DFT results

formula & space group & system & functional & remark & result & observed \\
\hline
titanium vanadium silicide TiVSi & R3m & - & PBEsol & - & ΔEf -0.11 eV/atom & - \\
Al₃Sb₂As & P3m1 & - & PBE & - & effective mass of electrons 0.09 m_e & - \\
barium lead titanium oxide BaPbTi₂O₆ & P4/mmm & - & PBEsol & doubtful & directionally averaged hole effective mass (harmonic mean) 0.839 m_e & - \\
delta-tungsten mononitride & - & - & PBEsol & - & electronic DOS in a window of about ±0.2 eV centered on the Fermi energy 0.499 states/eV per atom; Fermi-surface average of vF 7.244 10⁵ m/s & - \\
Ta & Im-3m & - & PBEsol & - & elastic tensor component C44 75.01 GPa; polycrystalline Poisson's ratio ν (Hill average) 0.355; longitudinal wave speed cL in a polycrystal 4.188 km/s & C44 = 82.49 GPa (single crystal, 300 K), Poisson's ratio = 0.342 (fiber), longitudinal speed of sound = 4.16 km/s (300 K, Hill average of single-crystal elastic constants) \\
scandium aluminum nitride Sc₃AlN₄ & P6̄m2 & - & PET-OMat-S (machine-learned potential) & - & ΔEf -1.65 eV/atom & - \\
α-Sr₃P₂O₈ & - & +0.8% (0001) biaxial strain & LDA & - & directionally averaged hole effective mass (harmonic mean) 1.859 m_e; E(ε) − E(0) 0.768 meV atom⁻¹; mean in-plane stress (negative in compression) 1.586 GPa & - \\
Ir-Cu compound IrCu₃ & Cmmm & under 12 GPa pressure & r2SCAN & - & longest Ir bond length in the first coordination shell 2.652 Å; volumetric strain -5.177 % & - \\
Ni-Cu compound NiCu & Pm3̄m & - & LDA & doubtful & electronic DOS in a window of about ±0.2 eV centered on the Fermi energy 1.257 states/eV per atom & - \\
Ti4MoCN4 & Imm2 & - & PBE & - & longest Mo bond length in the first coordination shell 2.189 Å & - \\
LaNbO₄ (lanthanum orthoniobate) & Cmmm & - & MACE-MPA-0 (machine-learned potential) & - & atomic volume 15.2 Å³/atom & LaNbO4 (C2/c): volume = 13.85 Å³/atom (diffraction) \\
iron bismuth selenide FeBi₂Se₄ & - & two-dimensional (2D) nanosheet, +3% in-plane biaxial strain & LDA & doubtful & electronic DOS in a window of about ±0.2 eV centered on the Fermi energy 0.868 states/eV per atom & - \\
SrBiNO₂ & I4/mcm & - & PBE & doubtful & electronic DOS in a window of about ±0.4 eV centered on the Fermi energy 0.418 states/eV per atom & - \\
hexagonal-diamond germanium & - & under 4.5 GPa pressure & GFN1-xTB (tight binding) & without LO-TO splitting & ω_max(Γ) 256 cm^-1 & Ge (4-layer polytype, P63/mmc) at ambient pressure: highest zone-centre phonon = 299 cm⁻¹ (powder, Raman) \\
TaNbO5 & Pm & -2% uniaxial strain along [001] & LDA & - & unit cell dimension a 3.807 Å; length of lattice vector c 6.579 Å; crystallographic density Dx 6.336 g/cm³; longest O bond length in the first coordination shell 2.207 Å; mean strain normal to the load axis 0.843 % & - \\
Na₂CoGeO₄ & Pmn2₁ & +2% (100) biaxial strain & PBEsol & - & magnetic moment per atom 0.38 Bohr magnetons per atom & - \\